First-principles data

| Formula | Space group | System | lab value | Method | Result |
|---|---|---|---|---|---|
| KCuCl2 | I-42d | +0.75% biaxial strain in the (001) plane | - | MS1 | energy relative to the unstrained structure 0.266 meV atom⁻¹; direction-averaged in-plane stress σ_ip (positive for tension) 0.381 GPa |
| Mg3Zn3Se4Te2 | P3m1 | - | - | DFT (PBEsol) | lowest ω_opt(Γ) (< 0 if imaginary) 22.34 1/cm |
| rhombohedral lanthanum aluminate | R-3c | (0001) biaxial strain, ε = -4.5% | unstrained LaAlO3 (rhombohedral perovskite, R-3c): static permittivity 23 (298 K) | DFT (PBEsol) | static dielectric constant 26 |
| RhCuTe4 | P2/m | uniaxial strain ε = -0.8% along [100] | - | HSE06 hybrid DFT | mean atomic volume 25 Å³/atom |
| BaYZn4 | Immm | in the unit cell of CaYZn4 | - | r²SCAN+SOC | electronic density of states near the Fermi level (within about 0.2 eV) 0.760 states/eV per atom |
| ordered CsMgP0.5As0.5 | P4mm | - | - | LAK | mean atomic volume 30 Å³/atom |
| Hf2Sn | Cmmm | (100) biaxial strain, ε = +2% | - | DFT (PBEsol) | mean atomic volume 21 Å³/atom |
| PdNi2AgIn2 | Cmmm | - | - | r2SCAN meta-GGA | mean atomic volume 18 Å³/atom |
| Al2Se5 | C2/m | uniaxial strain ε = -1% along [010] | - | SevenNet-0+D3(BJ) (machine-learned potential) | energy relative to the unstrained structure 0.554 meV atom⁻¹; σ_uniaxial (tensile > 0) -0.716 GPa |
| ZnN6 | P21/c | +1% biaxial strain in the (001) plane | - | r²SCAN+D3(BJ) | energy relative to the unstrained structure 0.357 meV atom⁻¹; direction-averaged in-plane stress σ_ip (positive for tension) 0.442 GPa |
| Ti2Pd | P4/nmm | - | Ti2Pd (I4/mmm): volume 16.00 Å³/atom (diffraction) | vdW-DF-cx | mean atomic volume 16 Å³/atom |
| HgSnSe | P3m1 | - | - | DFT-LDA | computed energy gap 0.0 eV |